Computed values

TaLiN2 [#166] by DFT-PBEsol -> electron band mass 0.66 m₀
AlGa2N3 [#8], -3% (100) biaxial strain by HSE06@PBE -> theoretical direct band gap 3.830 eV; vs experiment: AlGa2N3 (alloy, P63mc): band gap 4.09 eV (film, photoluminescence peak)
WIn2O6 [#136], -2% (001) biaxial strain by PET-MAD-S 1.6 (machine-learned potential) -> lowest zone-center optical phonon frequency (negative if imaginary) 70.21 1/cm
cubic perovskite ZrSrO3 by DFT-PBE -> theoretical direct band gap 3.644 eV
AuPt [#123], -0.5% (110) biaxial strain by PET-OMAD-S (machine-learned potential) (remark: without LO-TO splitting) -> maximum zone-center phonon frequency (no LO-TO splitting) 178 1/cm
LaCrGe3 [P63/mmc], +3% uniaxial strain along [11-20], other dimensions held by DFT-PBEsol -> density of states within about 0.2 eV of the Fermi energy 0.414 states/eV per atom, electron spin polarization in an energy window around E_F -28.41 %, maximum local spin moment 1.554 Bohr magnetons; vs experiment: unstrained LaCrGe3 (hexagonal perovskite, P63/mmc): ordered moment 1.4 μB (for Cr, 5 K, neutron powder diffraction)
Hf8O13 [#148], -0.8% (10-10) biaxial strain by DFT-PBE (remark: doubtful) -> direction-averaged hole mass m_h (harmonic mean) 0.659 m₀
NaCl-type RbI by GLLB-SC -> theoretical direct band gap 7.325 eV; vs experiment: band gap 6.1 eV (rocksalt)
Cs2SiF6 [#225], +2% strain along [111], no Poisson relaxation by PET-MAD-S 1.6 (machine-learned potential) -> strain energy 0.723 meV atom⁻¹, σ_uniaxial (tensile > 0) 0.607 GPa
ordered MoSe1.5Te0.5 [#164], P-3m1 atomic arrangement with 24% mixed pairs by PET-OMat-S+D3(BJ) (machine-learned potential) -> volume 20.8 Å^3/atom
HfTi2Sr3O9 [#123] by revPBE+U -> electron band mass 0.74 m₀
Nb5TaN6 [#8], +1.5% (001) biaxial strain by DFT-PBE -> volume 10.9 Å^3/atom